Measurements on Ag (Fm-3m) find a mean surface energy of 1.12 J/m² (at the melting point). When the (110) facet of cubic silver (space group Fm-3m) (11.7 Å thick) is calculated with DFT (LDA) (remark: doubtful: it includes the strain energy of another functional's geometry), the γ_surf is 1.34 J/m^2. When the (110) facet of tetragonal Mn2CoNi (space group P4/mmm) (6.1 Å thick) is calculated with DFT-PBEsol, the work function is 4.73 eV. When monoclinic ordered Zr0.5Ti1.5SO3 (space group C2/m) is calculated with DFT-PBE (remark: doubtful: the gap is so narrow that the bands may be inverted), the effective mass of electrons is 0.30 m_e. In experiments on undoped PbS0.5Se0.5 (alloy, Fm-3m), the band gap is 0.33 eV (300 K). We ran DFT-HSE06 on a neutral Se-on-S antisite in trigonal ordered PbS0.5Se0.5 (space group P3m1) (36 atoms per supercell) and found that its calculated maximum gap around the Fermi energy is 1.605 eV and its calculated gap between the highest occupied and lowest unoccupied levels is 1.605 eV. When Na substituting for Mg in CaMg3O8 (space group R-3) (1 in 12) is calculated with DFT (LDA), the length of lattice vector a is 6.914 Å, the unit-cell parameter c is 8.585 Å, the average of the 6 shortest interatomic distances from the doping site is 2.210 Å and the change in average atomic volume is 0.781 %. We ran SevenNet-l3i5 (machine-learned potential) on a neutral Fe-on-Co antisite in Fe7Co (space group Im-3m) (32-atom cell, Fe-rich) and found that its formation enthalpy is 0.09 eV. When a Bi-on-Mo substitution in trigonal ordered W0.5Mo0.5Se1.5Te0.5 (space group P3m1) (site fraction 1/4) is calculated with rev-vdW-DF2, the ΔE_sub is 4.28 eV. Experiment gives WO3 (phase not stated) a Debye temperature of 380 K (1 to 55 K, calorimetric, heat capacity). When tetragonal tungsten(VI) oxide (space group P4/nmm) is calculated with DFT-PBEsol, the second-order elastic constant C44 is 59.94 GPa, the Poisson's ratio from the Hill-averaged bulk and shear moduli is 0.270, the longitudinal acoustic velocity (polycrystalline average) is 6.830 km/s, the aggregate shear-wave velocity VS is 3.834 km/s and the Debye temperature from elastic constants is 527.9 K. We ran PBE+D3(BJ) on a sheet of As2Te3 (space group C2/m) (2 layers) and found that its mean nearest-neighbour distance is 2.738 Å, its geometric thickness (center to center of the outermost atoms) is 13.24 Å and its average spacing between neighboring layers is 7.040 Å. When a neutral Si-on-Ge antisite (site 4 of 5) in monoclinic ordered Si0.5Ge2.5N4 (space group Pm) (supercell size: 28 atoms, reference: pure elements) is calculated with DFT-PBE (remark: doubtful: it includes the strain energy of another functional's geometry), the formation enthalpy is -2.44 eV. In the lab, SnO2 (P42/mnm) shows an electron affinity of 4.8 eV. When the (110) facet of rutile tin dioxide (13.5 Å thick) is calculated with HSE06@PBE, the conduction band minimum below the vacuum level is 6.54 eV. When As substituting for Se (site 6 of 6) in SnPt3S2Se6 (space group P3m1) (1 in 24) is calculated with PBE+D3(BJ), the ΔE_sub is 0.32 eV. We ran DFT-r2SCAN on a neutral Mo-on-Nb antisite in NbMoAl10 (space group R-3) (48-atom cell, from the pure elements) and found that its formation enthalpy is 0.04 eV. When the (010) facet of monoclinic CsGeBr2Cl (space group Cm) (4.0 Å thick) is calculated with BLYP, the conduction band minimum below the vacuum level is 2.25 eV. We ran DFT-r2SCAN on an Y-on-Tb substitution in cubic TbLaCo4 (space group F-43m) (site fraction 1/4) and found that its mean density of states in a window of roughly ±0.4 eV centred on EF is 1.141 states/eV per atom, its spin polarization near the Fermi level is -64.52 %, its total magnetization of the cell is 33.17 Bohr magnetons and its largest on-site spin moment is 5.839 Bohr magnetons. We ran DFT (LDA) on a neutral missing Sn atom (site 1 of 3) in trigonal ordered Sn0.5Ge0.5 (space group P3m1) (24 atoms per supercell) and found that its mean density of states in a window of roughly ±0.4 eV centred on EF is 0.215 states/eV per atom. When the (100) facet of orthorhombic TaVN2 (space group Imm2) (8.5 Å thick) is calculated with r²SCAN+rVV10, the work function is 4.51 eV. We ran DFT (LDA) on rhombohedral Mg2TiGeO6 (space group R3) and found that its E_form is -2.95 eV/atom. When HfVS4 (space group C2/m) is calculated with DFT-PBE (remark: doubtful: it includes the strain energy of another functional's geometry), the E_form is -1.22 eV/atom. We ran PET-OMat-S (machine-learned potential) on Pt substituting for Co in CoNiSi4 (space group R-3m) (1 in 4) and found that its ΔE_sub is 0.31 eV. When orthorhombic ordered Sc0.5In0.5N (space group Cmmm) is calculated with DFT-PBE, the average volume per atom is 12.3 Å³/atom. When Ge3N4 (γ, spinel, Fd-3m) is measured, the shear modulus is 141 GPa (nanoindentation). When phenacite-type germanium nitride is calculated with PET-OMAD-S (machine-learned potential), the GH is 79.08 GPa, the E_Hill is 207.5 GPa, the second-order elastic constant C11 is 293.0 GPa, the second-order elastic constant C12 is 152.3 GPa, the second-order elastic constant C13 is 92.72 GPa and the second-order elastic constant C33 is 396.2 GPa. When the (010) facet of orthorhombic TaVNbWO8 (space group Imm2) (10.2 Å thick) is calculated with DFT-PBEsol, the mean density of states in a window of roughly ±0.2 eV centred on EF is 0.527 states/eV per atom. We ran optB88-vdW on the (010) surface of PdSeS (space group Pca21) (11.4 Å film) (remark: doubtful: it includes the strain energy of another functional's geometry) and found that its γ_surf is 0.85 J/m^2.